{"compound": "InGa3Al2N6", "space_group": "C222", "method": "WC", "electron effective mass [m_0]": 0.19}
{"compound": "bismuth(III) oxide", "space_group": "P31c", "system": "-3.6% biaxial strain in the (0001) plane", "lab value": "unstrained Bi2O3 (β, tetragonal, P-421c): band gap = 2.58 eV", "method": "DFT-HSE06", "calculated direct gap Eg,dir [eV]": 2.257}
{"compound": "ZrMn6GaPb5", "space_group": "P-6m2", "method": "DFT-r2SCAN", "remark": "not the ground state", "vt (polycrystal) [km/s]": 1.941, "Debye temperature from elastic constants [K]": 234.2}
{"compound": "CuP2MoSe6", "space_group": "C2/m", "method": "r²SCAN+rVV10", "calculated Eg [eV]": 0.00}
{"compound": "ScSiSe3", "space_group": "R-3", "method": "CAM-B3LYP", "calculated Eg [eV]": 4.88}
{"compound": "SnNaPO5", "space_group": "C2/c", "method": "SevenNet-0+D3(BJ) (machine-learned potential)", "polycrystalline shear modulus in the Voigt-Reuss-Hill approximation [GPa]": 39.90, "Young's modulus (Voigt–Reuss–Hill average) [GPa]": 103.7, "polycrystalline Poisson's ratio ν (Hill average)": 0.299, "vL (polycrystal) [km/s]": 5.677, "vt (polycrystal) [km/s]": 3.042, "Debye temperature from elastic constants [K]": 439.8}
{"compound": "Hf4N3", "space_group": "R-3m", "system": "+3% biaxial strain in the (0001) plane", "method": "DFT-PBEsol", "DOS within ~0.2 eV of EF [states/eV per atom]": 0.356, "strain energy per atom [meV/atom]": 32.54, "mean in-plane normal stress in the tension-positive convention [GPa]": 12.62}
{"compound": "Hf8Zn", "space_group": "I4/mmm", "system": "at 1 GPa", "method": "PET-MAD-S 1.6 (machine-learned potential)", "volume [Å³/atom]": 21.0}
{"compound": "WNiSb2", "space_group": "P63/mmc", "method": "DFT-r2SCAN", "DOS within ~0.2 eV of EF [states/eV per atom]": 0.384, "polycrystalline shear modulus in the Voigt-Reuss-Hill approximation [GPa]": 67.27, "Young's modulus (Voigt–Reuss–Hill average) [GPa]": 173.6, "second-order elastic constant C11 [GPa]": 189.4, "second-order elastic constant C12 [GPa]": 91.74, "second-order elastic constant C13 [GPa]": 116.8}
{"compound": "Zn8S6TeSe", "space_group": "Pm", "method": "PET-OMAD-S (machine-learned potential)", "heat of formation [eV per atom]": -0.72}
{"compound": "Al3Ga5Se5S3", "space_group": "P3m1", "system": "at 4.5 GPa", "method": "rev-vdW-DF2", "volume [Å³/atom]": 21.4}
{"compound": "Al3Sc2BN6", "space_group": "R3", "system": "+2% biaxial strain in the (0001) plane", "method": "DFT-HSE06", "calculated Eg [eV]": 4.23}
{"compound": "C40 vanadium disilicide", "system": "+1% uniaxial strain along [0001]", "lab value": "unstrained VSi2 (P6422): volume = 12.82 Å³/atom (diffraction)", "method": "PET-OMat-S (machine-learned potential)", "volume [Å³/atom]": 12.9}
{"compound": "AgCuN2C2O2", "space_group": "P-1", "system": "P-1 order with 100% unlike pairs", "method": "rev-vdW-DF2", "volume [Å³/atom]": 14.2}
{"compound": "BaSrO4", "space_group": "C2/m", "system": "at 4 GPa", "method": "SevenNet-0 (machine-learned potential)", "remark": "doubtful", "volume [Å³/atom]": 15.2}
{"compound": "GaBN2", "space_group": "P-6m2", "method": "rev-vdW-DF2", "heat of formation [eV per atom]": 0.08}
{"compound": "FeTi4Zr2As2", "space_group": "Amm2", "method": "DFT-r2SCAN", "volume [Å³/atom]": 16.9}
{"compound": "In8NAs4Sb3", "space_group": "R3m", "method": "DFT-r2SCAN", "volume [Å³/atom]": 29.2}
{"compound": "ULi4O5", "space_group": "I4/m", "system": "+1.5% biaxial strain in the (001) plane", "method": "DFT-r2SCAN", "strain energy per atom [meV/atom]": 2.083, "mean in-plane normal stress in the tension-positive convention [GPa]": 2.141}
{"compound": "HfLa2SrO6", "space_group": "R-3", "method": "DFT-r2SCAN", "orientationally averaged effective hole mass (harmonic average) [m_0]": 1.702, "polycrystalline shear modulus in the Voigt-Reuss-Hill approximation [GPa]": 53.49, "Young's modulus (Voigt–Reuss–Hill average) [GPa]": 136.6, "second-order elastic constant C11 [GPa]": 219.4, "second-order elastic constant C12 [GPa]": 99.19}
{"compound": "GeSnSTe", "space_group": "R3m", "method": "DFT-PBEsol", "volume [Å³/atom]": 25.0}
{"compound": "C4H4O2", "space_group": "P-1", "system": "at 1 GPa", "method": "HSE06+D3", "calculated direct gap Eg,dir [eV]": 5.312}
{"compound": "C2Cl4N3P", "space_group": "Cmcm", "method": "r²SCAN+rVV10", "electron effective mass [m_0]": 4.15}
{"compound": "Zn3CoMg2", "space_group": "R-3m", "system": "+2.4% shear strain between [11-20] and [1-100]", "method": "HISS", "remark": "doubtful: the cells may be in different spin or electronic states, so their differences needn't come from the stated change", "DOS within ~0.2 eV of EF [states/eV per atom]": 0.407, "strain energy per atom [meV/atom]": 0.834, "shearing stress (τ) [GPa]": 1.090}